InAs / revPBE+D3(BJ) (remark: without LO-TO splitting) / maximum zone-center phonon frequency (no LO-TO splitting): 216 1/cm [experiment: highest zone-centre phonon = 216.3 cm⁻¹ (Raman line scan)]
MoSeTe (space group R3m), +1.5% shear strain between [1-100] and [0001] / PBE+D3(BJ) (remark: without LO-TO splitting) / maximum zone-center phonon frequency (no LO-TO splitting): 318 1/cm
ordered Hg0.5Zn0.5S (space group P63mc), under uniaxial strain of +0.8% in the [11-20] direction / DFT-PBEsol (remark: without LO-TO splitting) / maximum zone-center phonon frequency (no LO-TO splitting): 328 1/cm
Cu3Au-type Ni3Pt / PET-OMat-S (machine-learned potential) (remark: without LO-TO splitting) / maximum zone-center phonon frequency (no LO-TO splitting): 255 1/cm
zinc-blende AlP, (001)-plane biaxial strain: +0.75% / RPBE (remark: without LO-TO splitting) / maximum zone-center phonon frequency (no LO-TO splitting): 417 1/cm [experiment: unstrained AlP (zincblende, F-43m): zone-centre TO phonon = 54.5 meV, or 440 cm⁻¹]
Ru2NbTi (space group Fm-3m) / DFT-r2SCAN (remark: without LO-TO splitting) / maximum zone-center phonon frequency (no LO-TO splitting): 217 1/cm
LuNaO2 (space group I41/amd), (001)-plane biaxial strain: +2.25% / DFT-PBE (remark: without LO-TO splitting) / maximum zone-center phonon frequency (no LO-TO splitting): 446 1/cm
zinc-blende CdTe (space group F-43m) / Stillinger-Weber (force field) (remark: without LO-TO splitting) / maximum zone-center phonon frequency (no LO-TO splitting): 204 1/cm [experiment: highest zone-centre phonon = 141 cm⁻¹ (Raman scattering)]
PtTiSi (space group F-43m), under uniaxial strain of +0.5% in the [001] direction / DFT-PBE (remark: without LO-TO splitting) / maximum zone-center phonon frequency (no LO-TO splitting): 283 1/cm
Cd4SSeTe2 (space group Pm) / DFT-PBEsol (remark: without LO-TO splitting) / maximum zone-center phonon frequency (no LO-TO splitting): 258 1/cm
TaVC2 (space group P-6) / MACE-MPA-0 (machine-learned potential) (remark: without LO-TO splitting) / maximum zone-center phonon frequency (no LO-TO splitting): 702 1/cm
BiTaK2O6 (space group P4/mmm) / MACE-MPA-0 (machine-learned potential) (remark: without LO-TO splitting) / maximum zone-center phonon frequency (no LO-TO splitting): 690 1/cm